First-principles data

| crystal | symmetry | system | theory | remark | result | experimental value |
|---|---|---|---|---|---|---|
| ZrSe$_{2}$ | - | 2D sheet | GFN1-xTB (tight binding) | - | in-plane ⟨Y$_{2D}$⟩ 44.38 N/m | - |
| In4GaPSb4 | Cm | +1% biaxial strain in the (010) plane | PBE | - | distance from antimony to the furthest atom in its first coordination sphere 2.909 Å; lattice strain perpendicular to the (010) planes -0.596 % | - |
| TaMoSe$_{4}$ | P$\bar{6}$m2 | +2.4% strain along [1$\bar{1}$00], no Poisson relaxation | PBE+D3(BJ) | - | D(E) averaged from about 0.2 eV below to about 0.2 eV above E$_{F}$ 0.436 states/eV per atom; E$_{strained}$ − E$_{unstrained}$ 5.948 meV atom⁻¹; σ$_{uniaxial}$ (tensile > 0) 3.830 GPa | - |
| NaLi$_{5}$P$_{2}$ | P3m1 | -1% (0001) biaxial strain | PBEsol | - | lattice parameter a 4.232 Å; cell parameter along the c axis 8.059 Å; mass per unit volume 1.590 g/cc; mean nearest-neighbour distance 2.501 Å; shortest Na–X distance (X in the first shell) 2.700 Å; distance from sodium to the furthest atom in its first coordination sphere 2.938 Å | - |
| Hf$_{2}$ZrTiO$_{8}$ | I$\bar{4}$2m | +2% strain along [110], no Poisson relaxation | r2SCAN | - | mean nearest-neighbour distance 1.980 Å; shortest Ti–X distance (X in the first shell) 1.853 Å; distance from titanium to the furthest atom in its first coordination sphere 1.875 Å | - |
| Ni$_{3}$Si$_{5}$P | P3m1 | - | PBEsol | - | formation energy per atom -0.39 eV/atom | - |
| Fe2BiAlO6 | R3 | +1.5% uniaxial strain along [0001], other dimensions held | SCAN | - | effective mass of electrons 1.77 m₀ | - |
| P$_{2}$O$_{3}$ | Fd$\bar{3}$m | - | SevenNet-l3i5+D3(BJ) (machine-learned potential) | - | volume per atom 17.2 Å³/atom | P2O3 (P21/m): volume 16.60 Å³/atom (diffraction) |
| SmNiGa$_{4}$ | Cmcm | - | PBE | - | lattice parameter a 4.146 Å; b 15.55 Å; cell parameter along the c axis 6.597 Å | - |
| ZnO | P4$_{2}$/mnm | +1% (001) biaxial strain | SCAN | - | calculated electronic band gap 1.02 eV | unstrained ZnO (P63mc): band gap 3.2 eV (300 K) |
| MgGeSn2N4 | C2 | +4.5% shear strain between [001] and [010] | r²SCAN+rVV10 | - | E$_{strained}$ − E$_{unstrained}$ 3.692 meV atom⁻¹; shear stress σ$_{s}$ 1.816 GPa | - |
| Ba$_{2}$InSbSe$_{5}$ | Cmc2$_{1}$ | - | WC | - | calculated E$_{g}$^dir 1.154 eV | - |
| Ca6ZnCoTi2O12 | R32 | - | PBE | doubtful: it includes the strain energy of another functional's geometry | formation energy per atom -2.84 eV/atom | - |
| 2H-SiC | P63mc | - | PBEsol | - | bulk modulus B 223 GPa | SiC (phase not stated): bulk modulus 214 GPa (polycrystal, ultrasonic) |
| Cu$_{6}$GaBi | P$\bar{6}$m2 | - | LAK | doubtful: it includes the strain energy of another functional's geometry | formation energy per atom 0.15 eV/atom | - |
| LiOsO3 | R-3c | - | PBE | - | D(E) averaged from about 0.2 eV below to about 0.2 eV above E$_{F}$ 0.548 states/eV per atom | - |
| LaIn$_{3}$ | Pm$\bar{3}$m | - | PBE | - | volume per atom 27.6 Å³/atom | - |
| ZrWS8 | P422 | - | PBE | - | mass per unit volume 4.564 g/cc; mean nearest-neighbour distance 2.257 Å; lattice parameter a 5.545 Å; cell parameter along the c axis 6.290 Å; mean S-site bond distance (CN = 5) 2.635 Å | - |
| LaYAl2O6 | I-42m | +1% uniaxial strain along [001] | PBEsol | - | volume per atom 10.5 Å³/atom | - |
| Mo$_{3}$Zr$_{2}$N$_{5}$ | R$\bar{3}$m | in the Ti$_{3}$Zr$_{2}$N$_{5}$ lattice | r2SCAN | - | D(E) averaged from about 0.2 eV below to about 0.2 eV above E$_{F}$ 0.438 states/eV per atom | - |
| Sr$_{4}$La$_{2}$Mn$_{6}$O$_{13}$ | Fmmm | - | r2SCAN | - | max. atomic spin moment m$_{s}$ 4.210 Bohr magnetons | - |
| hexagonal Gd$_{2}$O$_{3}$ | - | uniaxial [1$\bar{1}$00] strain of -3% | r2SCAN | - | net spin moment 2.80 μ_B/atom | - |
| Cs$_{2}$PtAuO$_{6}$ | Fm$\bar{3}$m | - | PBE | - | volume per atom 15.4 Å³/atom | - |
| Ba$_{2}$H$_{3}$NO$_{6}$ | P$\bar{6}$2m | +2% strain along [0001], no Poisson relaxation | HSE06@PBE | - | calculated electronic band gap 4.56 eV | - |
| marcasite-type RuP2 | Pnnm | +3% uniaxial strain along [100] | r2SCAN | without LO-TO splitting | highest optical phonon frequency at Γ 496 cm-1 | - |
| CuCrNI | R3m | at p = 2 GPa | rev-vdW-DF2 | not the ground state | D(E) averaged from about 0.2 eV below to about 0.2 eV above E$_{F}$ 0.564 states/eV per atom; Fermi velocity averaged over the Fermi surface 2.375 10⁵ m/s; spin polarization near E$_{F}$ 65.66 %; max. atomic spin moment m$_{s}$ 2.959 Bohr magnetons | - |
| AgInS2 | R-3m | - | PBE | - | formation energy per atom -0.39 eV/atom | - |
| CdZnS$_{2}$ | P3m1 | - | GLLB-SC | - | calculated electronic band gap 2.72 eV | - |
| PbZn$_{4}$Se$_{5}$ | Imm2 | - | vdW-DF2 | doubtful: it includes the strain energy of another functional's geometry | formation energy per atom -0.56 eV/atom | - |
| V$_{13}$Co$_{3}$ | P4/mmm | - | PBE | - | D(E) averaged from about 0.4 eV below to about 0.4 eV above E$_{F}$ 1.071 states/eV per atom | - |
| GeSi3C | Cm | +3% biaxial strain in the (001) plane | PBEsol | - | lattice parameter a 19.13 Å; b 3.653 Å; cell parameter along the c axis 4.992 Å; mass per unit volume 3.346 g/cc; mean nearest-neighbour distance 2.088 Å; shortest Si–X distance (X in the first shell) 1.914 Å | - |
| TaTi$_{3}$Si$_{4}$ | Pmmm | +1.5% (001) biaxial strain | LAK | - | D(E) averaged from about 0.2 eV below to about 0.2 eV above E$_{F}$ 0.545 states/eV per atom | - |